Calculated properties

Ti2CuN (P63/mmc), (10-10) surface
functional: r2SCAN meta-GGA
work function Φ: 3.93 eV

HfTi₅N₅ (C2/m), dilute-limit Ta incorporation
functional: r2SCAN meta-GGA
solution energy of Ta: 0.44 eV
E_sol(Ta) at the solubility limit: 0.44 eV
relaxation volume of the Ta solute: 1.2 Å^3

ZrVW (Imma)
functional: r²SCAN+rVV10
remark: 73% if the elements aren't told apart
dominant facet family's share of the equilibrium crystal shape (ECS) area: 28 %

V₇(PO₄)₆ (P1̄)
functional: r²SCAN+U
volume per atom: 11.2 A^3/atom

Mg₂CdZnO₄ (I4̄2m)
functional: r2SCAN meta-GGA
calculated band gap: 1.91 eV

Ag₂InGaO₄ (P2/m)
functional: HSE06 hybrid DFT
calculated band gap: 1.69 eV

gadolinium(III) chloride (C2/m)
functional: r²SCAN+rVV10
highest magnetic moment on any atom: 6.95 Bohr magnetons
saturation magnetization: 0.00 T
energy advantage of parallel spin alignment over the best alternative arrangement: -2 meV per magnetic atom
experiment: GdCl3 (Y(OH)3 type, P63/m): saturation magnetisation 0.844 T

In5P3Te3 (Cm)
functional: r²SCAN+rVV10
magnetization M: 0.00 μB/atom

Sn7VO16 (Immm), (110) surface
functional: r2SCAN meta-GGA
remark: may be polar
surface energy γ: 1.38 J m⁻²

HfTa₃Ga₂(110) surface (Fmm2)
functional: r2SCAN meta-GGA
surface energy γ: 2.40 J m⁻²

PtSnO₄ (I4₁md)
functional: HSE06 hybrid DFT
calculated smallest valence-to-conduction band separation at the same k-point: 2.72 eV
calculated band gap with SOC: 2.69 eV
calculated density: 9.21 g/cc
decomposition energy ΔEd (compound minus competing phases): 6 meV atom⁻¹

tetragonal lanthanum vanadate
functional: HSE06 hybrid DFT
volume per atom: 15.1 A^3/atom
experiment: LaVO4 (P21/c): volume 13.91 Å³/atom (diffraction)

La₄Bi₃Te (R3̄m)
functional: r²SCAN+rVV10
bulk modulus B: 55 GPa

V₅B₆ (Cmmm)
functional: r2SCAN meta-GGA
G: 249 GPa
Young's modulus: 582 GPa

YPd2Si2 (I4/mmm)
functional: DFT (PBEsol)
magnetization M: 0.00 μB/atom

Sc₃Sb₂Se (Immm)
functional: r²SCAN+rVV10
calculated density: 5.39 g/cc
decomposition energy ΔEd (compound minus competing phases): 17 meV atom⁻¹
E_coh per atom: 4.86 eV/atom
electronic DOS g(EF): 0.36 per eV per atom